Computed values

CaGd3Se4 (Cmmm) by HSE06 hybrid DFT (remark: not the ground state) => computed band-gap energy 0.00 eV
Ru2CuAl2Ga (I4/mmm) by MVS => computed band-gap energy 0.00 eV
MgSnSe2 (P4/mmm) by DFT (PBEsol) => computed band-gap energy 0.00 eV
Pb2Li2STeF2 (P4mm), in the Ba2Li2STeF2 lattice by DFT-LDA => computed band-gap energy 0.73 eV
Sb2SeS2, isolated sheet, +1.5% in-plane biaxial strain by r2SCAN meta-GGA => computed band-gap energy 1.14 eV
Ga5Al2Sb7 (I-4m2) by HSE06 hybrid DFT => computed band-gap energy 1.04 eV
Mo3VSe8 (Imm2) by MS0 => computed band-gap energy 0.00 eV
GaAlN2 (Cm) by HSE06@PBE => computed band-gap energy 4.27 eV
K4NiPdSe4 (C2/m), on the lattice of K4NiPdTe4 by GW (G₀W₀@r²SCAN) => computed band-gap energy 1.25 eV
Hf2PtS6 (C2/m), 6 GPa by HISS => computed band-gap energy 1.69 eV
Zn3Sn4GeO8 (Pm), at 3 GPa by rev-vdW-DF2 => computed band-gap energy 0.42 eV
K2NaLaF6 (I4/m), (001) in-plane biaxial strain of -1.5% by M05 => computed band-gap energy 9.19 eV
Ge2Si11C (Imm2), 12 GPa by GFN1-xTB (tight binding) (remark: doubtful: the gap is so narrow that the bands may be crossed or inverted) => computed band-gap energy 0.12 eV
MgGeO3 (P2_1/m), 1 GPa by DD-RSH-CAM => computed band-gap energy 7.42 eV; vs measured: MgGeO3 (Pbca) at ambient pressure: optical gap = 5.68 eV (polycrystal, 295 K, diffuse reflectance)
Pd2Pt6In (Imm2), +2.25% (100) biaxial strain, out-of-plane dimension fixed by r2SCAN meta-GGA => computed band-gap energy 0.00 eV
Mg5Pt3 (Cmmm) by HSE12s => computed band-gap energy 0.00 eV